Simulation summary

crystal	symmetry	system	experimental value	method	remark	result
Cd3Hg2S2Te3	Imm2, No. 44	-	-	r2SCAN	-	lowest zone-centre optic mode frequency (negative when imaginary) 20.66 cm^-1
CaYSeS	R3m, No. 160	-	-	TM	-	volume 22.9 Å^3/atom
TiAu2	I4/mmm, No. 139	-	volume 16.74 Å³/atom (diffraction)	r2SCAN+rVV10	-	volume 16.6 Å^3/atom
Mo2InSn3	Fmm2	-	-	PBEsol	-	electronic density of states near the Fermi level (within about 0.2 eV) 0.609 states/eV per atom; Hill-averaged shear modulus GH 69.08 GPa; Young's modulus (Voigt–Reuss–Hill average) 174.5 GPa; Voigt-Reuss-Hill Poisson ratio ν_VRH 0.263; longitudinal sound velocity vl (polycrystalline) 4.895 km/s; polycrystalline transverse sound velocity 2.775 km/s
ZrTa2Rh9	P-3m1, No. 164	+1% uniaxial strain parallel to [11-20]	-	r2SCAN	-	lowest zone-centre optic mode frequency (negative when imaginary) 94.50 cm^-1
BaRhO6I	P312	+4.5% shear strain between [11-20] and [0001]	-	r2SCAN	without LO-TO splitting	highest-frequency Γ mode without LO–TO splitting 672 cm^-1
CuAlSiSe4	I-4, No. 82	-	-	HSE06	-	calculated Eg 3.13 eV
SrIn2SnO6	R3, No. 146	-	-	PBEsol	-	static dielectric constant ε0 12.7
C3S2	Cmce	-	-	r2SCANh	-	calculated Eg 2.84 eV
BaMgCu2	R3m, No. 160	-	-	HSE06	-	volume 26.0 Å^3/atom
Sc2HfRh2	P-3m1, No. 164	-	-	MACE-MPA-0 (machine-learned potential)	without LO-TO splitting	highest-frequency Γ mode without LO–TO splitting 221 cm^-1
ordered Ga0.4Al0.6N	R3m, No. 160	-	-	rev-vdW-DF2	doubtful: it includes the strain energy of another functional's geometry	ΔEf -1.18 eV atom⁻¹